Crystal, Symmetry, System, Theory, Remark, Volume per atom [Å³ per atom], measured
Hf6AlGaP, P-6, -, r2SCAN+D3(BJ), -, 19, -
GaSc3N3As, P3m1, -, PBEsol, -, 16, -
Ag3Sn, P6_3/mmc, -, SevenNet-0 (machine-learned potential), -, 20, Ag3Sn (Pmmn): volume 18.49 Å³/atom (diffraction)
CoAu3In3Sn, Pmm2, "AFM, alternating (100) planes", PBEsol, -, 19, -
Ti7Pb, I4/mmm, -, PET-MAD-S 1.6 (machine-learned potential), -, 18, -
Os4Pd5, I4/mmm, -, PET-OMat-S (machine-learned potential), -, 15, -
RuCuZn2, P4/mmm, -, r2SCAN, -, 13, -
Ga4NAs3, P3m1, -, PBEsol, -, 20, -
Ga3B3As4Sb2, P3m1, -, PET-MAD-S 1.6 (machine-learned potential), -, 20, -
CaCrNiAs2, I-4m2, parallel spin configuration, LDA, doubtful, 16, -
AgPb2As3, Cc, -, PBEsol, -, 29, -
B2Al2NP3, P3m1, [11-20] axis strained uniaxially by +0.5%, PET-OMat-S (machine-learned potential), -, 14, -
WMo3TiC5, Amm2, -, PBEsol, -, 10, -
Ba3O, Cmme, -, r2SCAN, -, 56, -
AuSnBi, F-43m, -, rev-vdW-DF2, -, 27, -
Pb2TiSnO6, Fm-3m, -, SevenNet-0 (machine-learned potential), -, 13, -